Calculated properties

Crystal  Symmetry  System  experiment  Functional  Remark  Result
(110) Co2AgAl3 surface  P4/mmm  6.0 Å film  -  r2SCAN  -  electronic density of states near the Fermi level (within about 0.2 eV) 0.720 states/eV per atom
(100) PrAu2Si2 surface  I4/mmm  4.2 Å film  -  PBEsol  doubtful  electronic density of states near the Fermi level (within about 0.2 eV) 1.622 states/eV per atom
(101) La5YAg4 surface  P4/mmm  11.0 Å film  -  HSE06  -  electronic density of states near the Fermi level (within about 0.2 eV) 0.814 states/eV per atom
Rh3Sn  Pm-3m  -  -  r2SCAN  -  electronic density of states near the Fermi level (within about 0.2 eV) 0.926 states/eV per atom; average vF 3.530 10⁵ m/s
rock-salt NpSb  -  -  ordered moment 2.5 μB (polycrystal, for Np)  r2SCAN-L  -  electronic density of states near the Fermi level (within about 0.2 eV) 1.979 states/eV per atom; average vF 0.911 10⁵ m/s; spin polarization near the Fermi level 91.73 %; largest single-site spin moment (m_max) 3.782 Bohr magnetons
(010) W2Si surface  Fddd  6.3 Å film  -  N12  -  electronic density of states near the Fermi level (within about 0.2 eV) 0.798 states/eV per atom
(11-20) PtPdNi2 surface  R3m  4.0 Å film  -  PBEsol  -  electronic density of states near the Fermi level (within about 0.2 eV) 1.645 states/eV per atom; spin polarization near the Fermi level -70.06 %; largest single-site spin moment (m_max) 0.926 Bohr magnetons
Ba3Sr2Ca  Cmmm  -  -  rMS-RPBEl  -  electronic density of states near the Fermi level (within about 0.2 eV) 1.423 states/eV per atom
HfZr2Cu  P4/mmm  -  -  HISS  -  electronic density of states near the Fermi level (within about 0.2 eV) 0.560 states/eV per atom; average vF 3.227 10⁵ m/s
(11-20) LaYNi4Sn2 surface  P-6m2  4.3 Å film  -  HSE06  -  electronic density of states near the Fermi level (within about 0.2 eV) 0.446 states/eV per atom
(11-20) LaSc2NO2 surface  P-3m1  9.7 Å film  -  r2SCAN  -  electronic density of states near the Fermi level (within about 0.2 eV) 0.290 states/eV per atom
Nb3C2  R-3c  -  -  r2SCAN+SOC  -  electronic density of states near the Fermi level (within about 0.2 eV) 0.504 states/eV per atom
Mg2Zn2Al  -  film, in (100) orientation,, about 13 Å thick (on the ordered crystal's own axes), with Pb for the outermost Mg  -  mBEEF  doubtful  electronic density of states near the Fermi level (within about 0.2 eV) 0.390 states/eV per atom
MgRuGa  -  film, in (110) orientation,, about 14 Å thick, with In for the outermost Ga  -  optB88-vdW  -  electronic density of states near the Fermi level (within about 0.2 eV) 0.621 states/eV per atom
(100) MgPt5Pd2 surface  I4/mmm  7.8 Å film  -  BEEF-vdW  -  electronic density of states near the Fermi level (within about 0.2 eV) 1.188 states/eV per atom
(110) Y2ZnIn surface  Fm-3m  12.8 Å film  -  r2SCAN  doubtful  electronic density of states near the Fermi level (within about 0.2 eV) 0.944 states/eV per atom
Mn2TiSe4  Cm  (010) surface, 8.7 Å film  -  PBEsol  -  electronic density of states near the Fermi level (within about 0.2 eV) 0.514 states/eV per atom; spin polarization near the Fermi level -13.57 %; largest single-site spin moment (m_max) 3.724 Bohr magnetons
BaAg2VS4  I222  -  -  r2SCAN  -  electronic density of states near the Fermi level (within about 0.2 eV) 0.284 states/eV per atom; spin polarization near the Fermi level 92.54 %; largest single-site spin moment (m_max) 1.076 Bohr magnetons
YAuCuIn  -  film, in (110) orientation,, about 10 Å thick  -  LDA  doubtful  electronic density of states near the Fermi level (within about 0.2 eV) 0.533 states/eV per atom
(10-10) RuCoCu surface  P-3m1  4.5 Å film  -  HSE06  doubtful: the run may have ended in a false, metastable or unconverged electronic or spin state  electronic density of states near the Fermi level (within about 0.2 eV) 0.415 states/eV per atom; spin polarization near the Fermi level -12.10 %
Ba4Mg5Y  -  film, in (110) orientation,, about 12 Å thick (on the ordered crystal's own axes), with Ca for the outermost Ba  -  HSE06  -  electronic density of states near the Fermi level (within about 0.2 eV) 0.828 states/eV per atom
YScCS  R3m  -  -  PBEsol  -  electronic density of states near the Fermi level (within about 0.2 eV) 0.077 states/eV per atom; Voigt–Reuss–Hill shear modulus 83.74 GPa; Young's modulus (Voigt–Reuss–Hill average) 204.0 GPa; elastic constant C11 229.2 GPa; elastic constant C12 69.73 GPa; elastic constant C13 65.56 GPa
(010) Rh5Sn surface  C2/m  3.9 Å film  -  LDA  -  electronic density of states near the Fermi level (within about 0.2 eV) 2.048 states/eV per atom
(11-20) VB3 surface  R-3m  7.3 Å film  -  r2SCAN  -  electronic density of states near the Fermi level (within about 0.2 eV) 0.296 states/eV per atom
(110) ZrRhCuIn surface  F-43m  6.8 Å film  -  r2SCAN  -  electronic density of states near the Fermi level (within about 0.2 eV) 0.621 states/eV per atom
Y2IrIn  P4/mmm  -  -  BEEF-vdW  doubtful  electronic density of states near the Fermi level (within about 0.2 eV) 0.509 states/eV per atom
(100) SrPtGa3 surface  I4mm  10.9 Å film  -  PBEsol  doubtful  electronic density of states near the Fermi level (within about 0.2 eV) 0.495 states/eV per atom
BaMgCu2  R-3m  (11-20) surface, 4.5 Å film  -  r2SCAN  doubtful  electronic density of states near the Fermi level (within about 0.2 eV) 0.372 states/eV per atom
Ti3Te  Pm-3m  (111) surface, 11.8 Å film  -  r2SCAN+SOC  -  electronic density of states near the Fermi level (within about 0.2 eV) 1.017 states/eV per atom
BaNi3  R-3m  -  -  PBEsol  -  electronic density of states near the Fermi level (within about 0.2 eV) 0.997 states/eV per atom; average vF 2.526 10⁵ m/s; Voigt–Reuss–Hill shear modulus 34.45 GPa; Young's modulus (Voigt–Reuss–Hill average) 90.54 GPa; elastic constant C11 209.4 GPa; elastic constant C12 64.31 GPa
HfCo2Al5  I4/mmm  (100) surface, 9.8 Å film  -  r2SCAN  -  electronic density of states near the Fermi level (within about 0.2 eV) 0.616 states/eV per atom
(101) Sr4IrAu surface  P4/mmm  12.7 Å film  -  PBEsol  -  electronic density of states near the Fermi level (within about 0.2 eV) 0.454 states/eV per atom